First-principles data

[evGW0@r²SCAN] CsBrF₂ (Pnnm), +1.5% biaxial strain parallel to (010): calculated direct band gap = 8.291 eV
[CAM-B3LYP] ilmenite-type calcium tin oxide, ε_[112̄0] = -2%, uniaxial: calculated direct band gap = 8.267 eV, elastic strain energy = 3.050 meV atom⁻¹, uniaxial tensile stress (negative in compression) = -3.580 GPa
[DD-PBE0] KSrHgSb (F-43m): calculated direct band gap = 1.191 eV
[rSCAN] thortveitite-type scandium pyrogermanate: calculated direct band gap = 5.181 eV
[RS-DDH] SnP (C2/m): calculated direct band gap = 0.590 eV
[hybrid DFT (HSE06)] Mg3NSb (Pm-3m), at 4 GPa: calculated direct band gap = 1.540 eV [experiment: Mg3NSb (Pm-3m): smallest direct gap = 1.3 eV (film, 295 K, optical absorption onset)]
[hybrid DFT (HSE06)] Cd₃BeTe₄ (I4̄2m): calculated direct band gap = 1.999 eV
[hybrid DFT (HSE06)] RuSi₄P₄ (P1): calculated direct band gap = 2.425 eV
[WC] KBa2BiO5 (Immm), -3% biaxial strain in the (010) plane: calculated direct band gap = 1.804 eV
[B3PW91] Bi₄Mg₅Sr (P3̄m1): calculated direct band gap = 1.014 eV
[HSE06+D3] Ga2TeS (P63mc), at 3 GPa: calculated direct band gap = 1.334 eV
[evGW@r²SCAN] In₂RbClBr₂ (I4/mmm): calculated direct band gap = 3.264 eV
[QSGW] TiLi₂N₂ (P3̄m1): calculated direct band gap = 3.010 eV
[hybrid DFT (HSE06)] CaMgO₂ (R3̄m), (0001) in-plane biaxial strain of -2.4%, no out-of-plane cell relaxation: calculated direct band gap = 6.448 eV
[N12-SX] PbMgSe₂ (P3̄m1): calculated direct band gap = 1.403 eV, direction-averaged hole mass mh (harmonic mean) = 0.274 m₀
[hybrid DFT (HSE06)] AlGaAs₂ (P3m1), (0001) in-plane biaxial strain of +1.5%, no out-of-plane cell relaxation: calculated direct band gap = 1.380 eV
[revTPSS] Al4P3As (P-4m2), +0.8% uniaxial strain along [100]: calculated direct band gap = 1.449 eV
[mBJ] Zn₂BeS₂Se (I4̄m2): calculated direct band gap = 3.755 eV
[hybrid DFT (HSE06)] CaSrI₂Br₂ (P1̄): calculated direct band gap = 4.426 eV
[TASK] bismuth oxysulfide (Bi₂O₂S) (P3̄m1): calculated direct band gap = 2.989 eV
[CAM-B3LYP] InHOSe (P2₁/m), in the LuHOSe lattice: calculated direct band gap = 3.038 eV
[TASK] orthorhombic barium disilicide, ε_[001] = +1%, uniaxial: calculated direct band gap = 1.593 eV [experiment: BaSi2 (Pnma): smallest direct gap = 1.39 eV (film, 500 nm, 295 K, direct absorption edge from photocurrent spectrum)]
[HSEsol+SOC] Zn₃Cd₂Se₄Te (Imm2): calculated direct band gap = 1.226 eV
[HSEsol] B₅P₃Sb₂ (R3m), +2% biaxial strain parallel to (0001): calculated direct band gap = 1.603 eV
[r²SCANh+SOC] Pb3CdS2Se2 (R3m), -3% uniaxial strain along [11-20]: calculated direct band gap = 1.138 eV, elastic strain energy = 2.498 meV atom⁻¹, uniaxial tensile stress (negative in compression) = -1.226 GPa
[r²SCAN+rVV10] MoHg₃N₄ (Pmn2₁): calculated direct band gap = 0.602 eV
[hybrid DFT (HSE06)] rock-salt cadmium(II) oxide, +1.6% biaxial strain parallel to (001) (remark: doubtful): calculated direct band gap = 2.137 eV [experiment: unstrained CdO (rocksalt, Fm-3m): smallest direct gap = 2.3 eV (optical band gap)]
[B3LYP] wurtzite gallium(III) phosphide, +3% biaxial strain parallel to (112̄0): calculated direct band gap = 2.335 eV [experiment: GaP (P63mc): band gap = 2.19 eV (nanostructure, film, 10 K, photoluminescence excitation)]
[HISS] GaAgGeSe₄ (I4̄), in the AgGaSiSe₄ lattice: calculated direct band gap = 2.693 eV [experiment: unstrained Ag0.5Ga0.5Ge0.5Se2 (alloy, I-42d): band gap = 1.85 eV (optical absorption)]
[rVV10] PbBrI (P2₁/m), +2% biaxial strain parallel to (100): calculated direct band gap = 2.144 eV
[GLLB-SC] Zn₂CaP₂ (P3̄m1): calculated direct band gap = 1.640 eV
[DD-RSH-CAM+SOC] CdTl2SiSe4 (I-42m): calculated direct band gap = 1.349 eV